{"compound": "Cd3AsBr3", "space_group": "Pm", "method": "r²SCAN", "electron effective mass m* [m_e]": 0.18}
{"compound": "PdZnSb2", "space_group": "P-3m1", "method": "r2SCAN+SOC", "E_form [eV atom⁻¹]": -0.23}
{"compound": "V2TeSe3", "space_group": "P-3m1", "method": "HSE06+D3(BJ)", "net magnetization [μB/atom]": 0.40}
{"compound": "zinc cyanamide", "space_group": "I-4m2", "experiment": "ZnCN2 (I-42d): volume = 13.16 Å³/atom (293 K, diffraction)", "method": "r2SCAN-L", "volume [Å^3/atom]": 13.1}
{"compound": "CsRbBr2", "space_group": "P-6m2", "method": "r²SCAN", "computed band gap [eV]": 4.55}
{"compound": "Sr3CaS2O2", "space_group": "P4/mmm", "method": "r²SCAN", "volume [Å^3/atom]": 22.2}
{"compound": "Ta2Zr2MoP5", "space_group": "P-6m2", "method": "HSE06", "computed band gap [eV]": 0.00}
{"compound": "LuNi2Si2", "space_group": "I4/mmm", "system": "+1% uniaxial strain parallel to [100]", "method": "PET-OMat-S (machine-learned potential)", "remark": "without LO-TO splitting", "top zone-centre optical mode [1/cm]": 436}
{"compound": "BaAu2ZnGa", "space_group": "I-4m2", "method": "PBEsol", "E_form [eV atom⁻¹]": -0.53}
{"compound": "NaCl-type beryllium sulphide", "method": "rVV10", "volume [Å^3/atom]": 12.7}
{"compound": "ScGa2", "space_group": "P6/mmm", "method": "PET-MAD-S 1.6 (machine-learned potential)", "remark": "without LO-TO splitting", "top zone-centre optical mode [1/cm]": 260}
{"compound": "PbHg3S2Te2", "space_group": "R3m", "method": "PBEsol", "volume [Å^3/atom]": 31.7}
{"compound": "RbMoSeO6", "space_group": "P312", "method": "MACE-MPA-0 (machine-learned potential)", "remark": "without LO-TO splitting", "top zone-centre optical mode [1/cm]": 635}
{"compound": "Zr2PdAl3", "space_group": "R-3m", "system": "uniaxial ε_[1-100] = +3%, ε⊥ = 0", "method": "HSE06", "remark": "without LO-TO splitting", "top zone-centre optical mode [1/cm]": 424}
{"compound": "W2Co3Al", "space_group": "Cmmm", "system": "-1.2% biaxial strain parallel to (001)", "method": "r²SCAN", "lowest zone-center optical phonon frequency (negative if imaginary) [1/cm]": 63.73}
{"compound": "CdCN2", "space_group": "I-4m2", "method": "LDA", "computed direct band gap [eV]": 3.093}